DFT results

GGA-PBEsol run on orthorhombic BeTa3Ga in Cmmm finished: calculated band gap = 0.00 eV
PBE0@PBE run on hexagonal InAlO3 in P6_3/mmc finished: calculated band gap = 4.73 eV
HSE03 run on tetragonal ordered Ge0.75Si0.25 (100) in P-4m2, 9.9 Å film, hydrogen-capped finished: calculated band gap = 1.50 eV
HSE run on ZrTiO4 in I-4m2, (100) surface, 3.9 Å film finished: calculated band gap = 5.18 eV [measured: bulk ZrTiO4 (alloy, Pbcn): band gap = 3.65 eV (diffuse reflectance at room temperature)]
PBE0@PBE run on monoclinic In5GaTe3Se3 in Cm finished: calculated band gap = 1.62 eV
WC run on BN in Fmm2, sheet, 3 layers finished: calculated band gap = 3.75 eV [measured: BN (hexagonal, trilayer, P63/mmc): band gap = 6.2 eV (few layers, doped, 3 layers, 4.7 K, scanning tunnelling spectroscopy)]
GGA-PBE run on LiGaTe2, (11-20) film, about 11 Å thick (on the ordered crystal's own axes), with Se for the outermost Te finished: calculated band gap = 0.73 eV
GGA-PBE run on orthorhombic IrCu2Al3 (100) in Cmmm, 6.3 Å film finished: calculated band gap = 0.00 eV
PW91 run on hcp Pd (0001) in P6_3/mmc, 9.1 Å film finished: calculated band gap = 0.00 eV [measured: bulk Pd (Fm-3m): band gap = 0 eV (a metal, no gap)]
HSE run on CdZnSSe in P3m1 finished: calculated band gap = 1.60 eV [measured: Cd0.5Zn0.5S0.5Se0.5 (wurtzite, P63mc): band gap = 2.43 eV (film, 300 K, optical transmission)]
r²SCAN run on wurtzite ZnTe in P6_3mc finished: calculated band gap = 1.95 eV [measured: ZnTe (P63mc): band gap = 2.3 eV (nanostructure, micro-photoluminescence of single nanowires at room temperature)]
B3LYP run on ScBS2O in Cc finished: calculated band gap = 3.59 eV
GGA-PBE run on trigonal Pb3SSeTe (11-20) in P3m1, 8.9 Å film finished: calculated band gap = 1.22 eV
GGA-PBEsol run on rhombohedral CdHgZn3S5 (11-20) in R3m, 7.8 Å film finished: calculated band gap = 1.79 eV
GLLB-SC run on monoclinic Cd3ZnTeSSe2 in Cm finished: calculated band gap = 1.55 eV
HSE run on trigonal CdHgZnSe3 in P3m1 finished: calculated band gap = 0.97 eV
GGA-PBE run on Al4P3As in Cm, (010) surface, 9.8 Å film finished: calculated band gap = 0.93 eV
GGA-PBE run on rhombohedral Al2CTe (11-20) in R3m, 9.0 Å film finished: calculated band gap = 0.49 eV
HSE run on 2H-LiNbS2 finished: calculated band gap = 1.15 eV
HSE06@PBE run on rhombohedral SnZnSSe in R3m, freestanding sheet, 2 layers finished: calculated band gap = 1.81 eV
WC run on rhombohedral SnGe4STe4 in R3m finished: calculated band gap = 0.50 eV
r²SCAN run on PtNi3, (111) film, about 8 Å thick finished: calculated band gap = 0.00 eV
HSE06+D3(BJ) run on chalcopyrite CdGeAs2 in I-42d, (110) surface, 6.3 Å film finished: calculated band gap = 0.86 eV [measured: bulk CdGeAs2 (I-42d): band gap = 0.57 eV]
r2SCAN+rVV10 run on Hg2Zn3S5, (11-20) film, about 8 Å thick (on the ordered crystal's own axes) finished: calculated band gap = 1.83 eV